[optB86b-vdW] KSrNbWO₆ [Pmmm, no. 47]: ΔH_f = -2.72 eV/atom
[r²SCAN+U] Mn₂FeO₃ [Cmcm, no. 63]: ΔH_f = -1.77 eV/atom
[r²SCAN+U] La₄Gd₄Cu₄ZrTiO₂₀ [P-1, no. 2]: average volume per atom = 12.9 Å^3/atom
[DFT-HSE06] monoclinic tungsten dioxide [P2₁/c, no. 14]: average volume per atom = 11.0 Å^3/atom [observed: volume 11.09 Å³/atom (diffraction)]
[Boltzmann equation in r²SCAN+U] Cu2Ta4O11 [P2/c]: proportion of κ_lat due to intermode phonon tunnelling at 300 K (Boltzmann transport, r²SCAN+U) = 47.52 %, mean relative phonon linewidth at 300 K (r2SCAN+U) = 4.5 %, mean phonon thermal conductivity κ_ph at 300 K calculated using r2SCAN with a Hubbard U correction = 1.57 W/mK
[DFT-r2SCAN] MgZr₂N₃ [Immm, no. 71], (001) surface: surface formation energy = 1.42 J/m2
[DFT-r2SCAN] BeZn₈As₆ [P2₁, no. 4]: bulk modulus K = 72 GPa
[DFT-PBEsol] LaAg₄Cd₈ [I4/mcm, no. 140]: mass per unit volume = 8.79 g/cm³, energy above the lowest-energy combination of other phases = 59 meV atom⁻¹, electronic density of states at the Fermi level N(E_F) = 0.50 per eV per atom
[DFT-HSE06] Na₆Mg₃As₄S₁₂ [F-43c, no. 219], NSP calculation: calculated band gap = 2.45 eV
[DFT-r2SCAN] Th₃As₄ [P4/nmm, no. 129], (112) surface: WF = 3.21 eV
[r²SCAN+D4] WAs₂Te₂ [R3m, no. 160]: net spin moment = 0.00 Bohr magnetons per atom
[r²SCAN+rVV10] scheelite-type sodium periodate: bulk modulus K = 39 GPa
[AMSET (r²SCAN's bands fitted to HSE06's, with spin-orbit coupling)] GaGeO2N [C2/m], temperature: 300, bands: hse06, carriers: electrons, doping: 19: AMSET-calculated electron mobility μ_e at 300 K = 445 cm²/(V s), second-best-axis μ_n at 300 K computed with AMSET = 454 cm²/(V s), ratio of POP to total scattering rate for electrons in the pristine crystal at T = 300 K = 92 %, Fröhlich scattering rate for electrons in the pristine material at 300 K = 13.7 per ps, electron drift mobility μ computed using AMSET at a carrier density of 10¹⁹ cm⁻³ and 300 K = 197 cm²/(V s), σ (AMSET, n_e = 10¹⁹ cm⁻³, T = 300 K) = 316 S/cm
[DFT-r2SCAN] C14H3F4 [P-6]: polarization-dependent reflectance difference (633 nm) = 2 points, avg. imaginary dielectric constant from band-to-band transitions (800–2500 nm) = 0.2, volume-normalized absorption cross-section of a small spherical particle in water, averaged over λ = 700–1350 nm = 28.0 μm² per μm³, volume-normalized absorption cross-section of a small spherical particle in water, averaged over λ = 400–700 nm = 3.1 μm² per μm³
[DFT-HSE06] sillenite Bi₁₂TiO₂₀, carriers: electrons: HSE06 electron effective mass along the lightest direction = 0.97 m_0, HSE06 conduction-band effective mass in the heavy-mass direction = 0.97 m_0, assured electron DOS mass m_de calculated with the HSE06 hybrid functional = 1.66 m_0, HSE06 Fermi surface complexity factor for electrons = 2.2, assured Fermi surface complexity factor for electrons from HSE06 = 2.2, smallest HSE06-calculated vertical energy difference between the electron band and the next band near the CB edge = 0.00 eV
[r²SCAN+rVV10] Ge(SeO3)2 [P-3]: modulus of rigidity (G) = 28 GPa, Young's modulus of elasticity = 67 GPa
[DFT-r2SCAN] Ru4AlSi3 [R-3m], spin-orbit: if heavy: 300 K resistivity of 8-nm-wide square nanowires from r2SCAN, corrected for spin-orbit interaction where applicable = 23.7 uOhm cm
[DFT-r2SCAN] BiAlTeO₆ [P312, no. 149]: average volume per atom = 12.4 Å^3/atom
[DFT-HSE06] Li₂HgGeTe₄ [I-42m, no. 121]: calculated band gap = 1.21 eV
[optB86b-vdW] LiBi₂ [I4/mmm, no. 139]: average volume per atom = 25.7 Å^3/atom
[DFT-r2SCAN] BaMg₄Cd₂ [P4₂/mnm, no. 136]: average volume per atom = 26.9 Å^3/atom
[DFT-r2SCAN] Te₂S [C2, no. 5]: ΔH_f = 0.03 eV/atom
[r²SCAN+rVV10] Ag₂InGaTe₄ [I-4, no. 82], (110) surface (remark: perhaps lowered by a distortion): surface formation energy = 0.48 J/m2
[linear response in r²SCAN] CuTi₂BSe₂ [P3m1, no. 156], spin-orbit: if heavy: electron-phonon coupling constant = 0.32
[DFT-r2SCAN] Sr₆Mg₂₃Zn [Fm-3m, no. 225]: α_V/3 at 300 K (r2SCAN, full QHA) = 21.0 ×10⁻⁶ K⁻¹, proportion of the positive part of the thermal expansion coefficient α at 300 K cancelled by phonons with Grüneisen parameter γ < 0, from the r2SCAN functional = 4 %, isochoric thermal pressure coefficient with all vibrational modes fully excited (r2SCAN) = 1.78 MPa/K
[r²SCAN+rVV10] V2O5 [P4/n]: ΔH_f = -2.52 eV/atom [observed: V2O5 (Pmmn): formation enthalpy -373 kcal/mol (298 K)]
[DFT-r2SCAN] Cs₃Al₃Si₂₀ [Pm-3n, no. 223]: mass per unit volume = 2.98 g/cm³, E_coh = 4.16 eV/atom
[r²SCAN+U] Na₂CrF₄ [P2₁/c, no. 14] (remark: the magnetic order is undecided): net spin moment = 0.57 Bohr magnetons per atom
[r²SCAN+DMFT at 600 K with no U on the anions, paramagnetic, from the conductivity under 0.5 eV] Ni₆SbO₈ [Fm-3m, no. 225], double counting: following, bands: r2scan, kelvin: 600, wavelength: 5000: ħω_p (DMFT, σ(ω) integrated from 0 to 0.5 eV) = 1.94 eV
[DFT-r2SCAN] V₃Co₂SiN [Fd-3m, no. 227]: net spin moment = 0.45 Bohr magnetons per atom
[Meep, on r²SCAN+D4] TiSe₅ [Cmcm, no. 63]: ER of the wire-grid polarizer (WGP) at 193 nm = 9.9 dB, wire-grid transmittance T at λ = 193 nm = 22 %
[DFT-PBEsol] ZrTa2Nb5 [I4/mmm]: mass per unit volume = 10.59 g/cm³, energy above the lowest-energy combination of other phases = 51 meV atom⁻¹, electronic density of states at the Fermi level N(E_F) = 1.53 per eV per atom